Calculated properties

## K2ReF4Cl2 in P4/mmm
DFT-LDA results
magnetic moment: 0.3 Bohr magnetons per atom

## rock-salt nickel oxide, (001) biaxial strain, ε = -1.5%
DFT-LDA results
remark: not the ground state
magnetic moment: 0.0 Bohr magnetons per atom

## ScCo3P2 (scandium cobalt phosphide) in P6/mmm, under +2.4% shear between [1-100] and [0001]
GGA-PBE results
magnetic moment: 0.0 Bohr magnetons per atom

## K2CoAs2O7 in P-42_1m
PBE+U results
magnetic moment: 0.0 Bohr magnetons per atom

## WVO4 (tungsten vanadium oxide) in Cmmm, alternating spin-up and spin-down (110) planes
r2SCAN meta-GGA results
magnetic moment: 0.0 Bohr magnetons per atom

## La2FeAlO6 (lanthanum iron aluminum oxide) in P4/mmm
GGA-PBEsol results
magnetic moment: 0.2 Bohr magnetons per atom

## Fe3Co2Mn in P4/mmm
GGA-PBEsol results
magnetic moment: 2.1 Bohr magnetons per atom

## HfVAsP in Imm2, on the lattice of TaVAsP
GGA-PBE results
magnetic moment: 0.1 Bohr magnetons per atom

## B2 CoFe in Pm-3m, -1% biaxial strain in the (001) plane
r2SCAN+rVV10 results
magnetic moment: 2.4 Bohr magnetons per atom
experiment: unstrained Fe0.5Co0.5 (Pm-3m): saturation moment per atom = 2.42 μB (magnetization)

## PtRuGeSi in P4mm
GGA-PBEsol results
magnetic moment: 0.1 Bohr magnetons per atom

## MnVO3 (manganese vanadium oxide) in R-3, at a pressure of 3 GPa
r2SCAN meta-GGA results
magnetic moment: 0.8 Bohr magnetons per atom

## CaFe2ZrO6 (calcium iron zirconium oxide) in R32
GGA-PBEsol results
magnetic moment: 0.6 Bohr magnetons per atom